monoclinic Nb2Te (No. 12) | r2SCAN meta-GGA | atomic volume: 22 Å³/atom
Mn3Co3Ga2 (P-4m2) | r2SCAN meta-GGA | atomic volume: 12 Å³/atom
cubic AlHf3N4 (No. 221) | r2SCAN meta-GGA | atomic volume: 11 Å³/atom
rhombohedral Ba4SnO6 (No. 167) | r2SCAN meta-GGA | atomic volume: 18 Å³/atom
hexagonal Ho2RuIr3 (No. 194) | r2SCAN meta-GGA | atomic volume: 18 Å³/atom
InAlTe3 (Cc) | HSE06 hybrid DFT | atomic volume: 35 Å³/atom
cubic Sr4SiAs4 (No. 218) | r2SCAN+rVV10 | atomic volume: 29 Å³/atom
NdScO3 (Pnma) | r2SCAN meta-GGA | atomic volume: 13 Å³/atom; vs experimental value: volume 12.91 Å³/atom (diffraction)
orthorhombic YGaN2 (No. 51) | r2SCAN meta-GGA | atomic volume: 14 Å³/atom
tetragonal Sm2PbTe (No. 141) | r2SCAN+rVV10 | atomic volume: 31 Å³/atom
Li2Si (R-3m) | r2SCAN meta-GGA | atomic volume: 17 Å³/atom
tetragonal ordered ScIn0.75Al0.25 (No. 123) | DFT-LDA | atomic volume: 20 Å³/atom
tetragonal ordered Mg0.2Zn0.8Se (No. 82) | r2SCAN+rVV10 | atomic volume: 23 Å³/atom
rhombohedral AuInSe2 (No. 166) | r2SCAN+rVV10 | atomic volume: 27 Å³/atom
orthorhombic Sr4Rh (No. 64) | r2SCAN+rVV10 | atomic volume: 44 Å³/atom
cubic Ca4Ru6O19 (No. 197) | r2SCAN meta-GGA | atomic volume: 13 Å³/atom
orthorhombic Li5InS4 (No. 59) | r2SCAN+rVV10 | atomic volume: 19 Å³/atom
chalcopyrite lithium aluminum telluride | r2SCAN+rVV10 | atomic volume: 30 Å³/atom
beta-lutetium borate | r2SCAN meta-GGA | atomic volume: 11 Å³/atom; vs experimental value: volume 11.31 Å³/atom (diffraction)
tetragonal Ti2Bi (No. 139) | r2SCAN meta-GGA | atomic volume: 22 Å³/atom
hexagonal La6FeTl2 (No. 189) | r2SCAN+rVV10 | atomic volume: 31 Å³/atom
orthorhombic Y3Ag3Al8 (No. 71) | r2SCAN meta-GGA | atomic volume: 19 Å³/atom
GeSi7 (P-43m) | r2SCAN+rVV10 | atomic volume: 20 Å³/atom
monoclinic PbCu2O2 (No. 15) | r2SCANh | atomic volume: 15 Å³/atom; vs experimental value: volume 15.08 Å³/atom (diffraction)